First-principles data

compound; space group; system; measured; method; computed band gap [eV]
WPdSi; Cm; on the lattice of WGeSi; -; DFT-LDA; 0.00
In2O3; Pnma, no. 62; -; In2O3 (cubic, Ia-3): band gap = 2.8 eV; HSE06@PBE; 0.59
SnSi4; R3m, no. 160; under biaxial strain of -2.4% in the (0001) plane; -; DFT (PBE); 0.00
LaRu3Pb2; P6/mmm; at 1.5 GPa; -; vdW-DF2; 0.00
h-BN; -; uniaxial strain ε = -2% along [11-20]; unstrained BN (hexagonal, P63/mmc): band gap = 6.4 eV (approximate); GW (G₀W₀@PBE); 5.15
Li2TaNbO6; R3, no. 146; under biaxial strain of +1% in the (0001) plane; -; HSE06@PBE; 5.41
perovskite KTaO3; -; under biaxial strain of +0.8% in the (001) plane; unstrained KTaO3 (Pm-3m): band gap = 3.4 eV; revPBE; 2.20
BaSrZrSnO6; F-43m, no. 216; biaxially strained by +1.6% in the (001) plane, cell otherwise fixed; -; DFT (PBE); 4.02
Al4PAs2Sb; Cm, no. 8; -; -; HSE06 hybrid DFT; 1.55
P; -; sheet; -; revPBE; 1.01
Sr2Cu3O4Br2; I4/mmm, no. 139; uniaxial strain ε = +1% along [001]; -; DFT (PBEsol); 0.00
Ti3MoCN3; Amm2, no. 38; under biaxial strain of -2% in the (001) plane; -; DFT-LDA; 0.00
CdMg2Bi2; P-3m1, no. 164; -; -; DFT-LDA; 0.00
TiZrO4; P21/m; -; TiZrO4 (alloy, Pbcn): band gap = 3.65 eV (diffuse reflectance at room temperature); r2SCAN meta-GGA; 3.23
V2CN; P4/mmm, no. 123; under biaxial strain of -0.8% in the (110) plane; -; DFT (PBE); 0.00
PbTe; P63/mmc, no. 194; -; PbTe (phase not stated): band gap = 0.3 eV (298 K, from conductivity slope or optical absorption edge, not stated which); PBEsol0; 1.91